We ran SevenNet-0 (machine-learned potential) on Sn2GeSi5 [Cmm2] and found that its bulk modulus is 62 GPa.

We ran rev-vdW-DF2 on PbZrO3 [Pbam] and found that its electron effective mass is 0.36 electron masses.

When HfAgScS4 [Imma] (fixed ScAgHfSe4 cell) is calculated with mTASK, the theoretical band gap is 2.0 eV.

We ran rSCAN on AuNi4La2Si3 [P-4m2] and found that its density of states within about 0.2 eV of the Fermi level is 0.651 states/eV per atom.

We ran DFT-PBEsol on CdAgCuSiSe2Te2 [Ama2] and found that its formation energy is -0.2 eV per atom.

When Sn3HfSSe7 [P3m1] is calculated with rVV10, the volume is 26 Å³ per atom.

When LaNi2 (Fd-3m) is measured, the volume is 15.86 Å³/atom (diffraction). When C15 LaNi2 [Fd-3m] is calculated with DFT (r2SCAN), the volume is 16 Å³ per atom.

We ran DFT-PBEsol on GaBi2S4I [C2/m] (fixed Bi2InS4I cell) and found that its electron effective mass is 0.45 electron masses.

We ran DFT-PBEsol on Pt3O8 [R-3] and found that its volume is 11 Å³ per atom.

We ran DFT (r2SCAN) on orthorhombic potassium aluminate ((001) in-plane biaxial strain of +1.6%, no out-of-plane cell relaxation) (remark: doubtful) and found that its hole mass (harmonic mean over directions) is 3.667 m_e.

We ran DFT (r2SCAN) on ordered Ba0.5Sr0.5SbO3 [Cm] and found that its median energy of the optical transitions is 6.165 eV.

When AlS2 [P-1] is calculated with MVS, the theoretical band gap is 2.1 eV.

We ran r²SCAN+D3(BJ)-ATM on InSiGe2C3N [Pm] (remark: without LO-TO splitting) and found that its highest zone-center phonon is 805 cm⁻¹.

We ran r²SCAN+D3(BJ) on ε-tellurium tetraiodide (under uniaxial strain of +0.75% in the [001] direction) and found that its electron effective mass is 1.11 electron masses.

We ran GLLB-SC on InAl5N6 [P3m1] (-3% biaxial strain in the (0001) plane) (remark: doubtful: the differences between the cells may be largely numerical noise or rounding) and found that its electron effective mass is 0.48 electron masses.

As measured, unstrained AgAlO2 (Pna21) has a volume of 12.73 Å³/atom (diffraction). When AgAlO2 [Pna21] (+0.5% biaxial strain in the (001) plane) is calculated with PET-MAD-S 1.6+D3(BJ) (machine-learned potential), the volume is 13 Å³ per atom.

We ran DFT-PBEsol on CuRu3Cr2 [P4/mmm] and found that its formation energy is 0.2 eV per atom.

When PbCs2Te2 [Ibam] is calculated with PET-MAD-S 1.6 (machine-learned potential), the volume is 51 Å³ per atom.

We ran PET-OMat-S (machine-learned potential) on PbFe5 [P4/mmm] and found that its elastic constant C44 is 23.76 GPa, its Poisson's ratio (Hill average) is 0.377, its longitudinal speed of sound in a polycrystal is 3.816 km/s, its transverse speed of sound in a polycrystal is 1.693 km/s and its elastic Debye temperature is 235.1 K.

When SnIn2Pt6Sb [P-6m2] is calculated with SevenNet-0 (machine-learned potential) (remark: without LO-TO splitting), the highest zone-center phonon is 185 cm⁻¹.

Measurements on unstrained GaFe2Ti (Fm-3m) find a volume of 12.54 Å³/atom (diffraction). When GaFe2Ti [Fm-3m] ((001) plane strained biaxially by -1.5%) is calculated with DFT-PBEsol, the volume is 12 Å³ per atom.

When ordered In0.4Al0.6P0.2As0.8 [Imm2] ((001) plane strained biaxially by +1%) is calculated with DFT-PBEsol, the energy relative to the unstrained cell is 1.404 meV/atom and the mean in-plane stress, positive in tension is 0.926 GPa.

When CrPdS4 [P2/m] is calculated with hybrid DFT (HSE06), the density of states within about 0.2 eV of the Fermi level is 0.275 states/eV per atom, the spin polarisation near the Fermi level is 32.76 % and the largest spin moment on one atom is 2.936 μB.

In the lab, Au3SrGe (P4/nmm) shows a = 6.264, c = 5.508 Å (173 K, diffraction). We ran DFT (r2SCAN) on Au3SrGe [P4/nmm] and found that its lattice constant a is 6.320 Å, its lattice constant c is 5.542 Å, its density is 11.27 g/cm³ and its mean distance to the nearest neighbour is 2.678 Å.